Calculated properties

harmonic phonons in HSE06 (as a correction to r²SCAN's) run on AgHgBeInTe4 (space group I-4) finished: wavenumber of the lowest-lying q = 0 optical phonon at the HSE06 level (negative for an unstable mode) = 39 cm-1, ω_max(Γ) (HSE06, no LO-TO splitting) = 436 cm-1, wavenumber of the softest cell-doubling phonon with the HSE06 hybrid functional (negative when imaginary) = 27 cm-1, largest imaginary phonon frequency (HSE06, given as negative, 0 if none) = 0 cm-1, upper limit of the phonon spectrum calculated with HSE06 = 442 cm-1, first moment of the normalized HSE06 phonon DOS = 137 cm-1
r²SCAN with the gap of HSE06, with independent particles run on 2H-molybdenum(IV) telluride finished: 365 nm k value of the film = 1.95, film refractive index at 365 nm = 3.68
r²SCAN run on AuCu3-type ScGa3(221) surface finished: work function Φ = 4.03 eV
r²SCAN run on AcNbO4 (space group I41/a) finished: bulk modulus B_0 = 111 GPa
r²SCAN+rVV10 run on WSeS (space group R3m), (11-20) surface finished: surface energy per unit area = 2.05 J/m^2
r²SCAN run on silver chromium thiophosphate (space group P312) finished: volume = 20.4 A^3/atom; vs experiment: AgCrP2S6 (P2/c): volume = 20.32 Å³/atom (diffraction)
r²SCAN+rVV10 run on ZnTe (space group P6422) finished: bulk modulus B_0 = 57 GPa; vs experiment: ZnTe (cubic ZnS type, F-43m): bulk modulus = 51 GPa (mean cation polyhedral modulus, equals crystal's by symmetry)
HSE06 run on GeI2Br2 (space group F-43m) finished: theoretical band gap E_g = 1.88 eV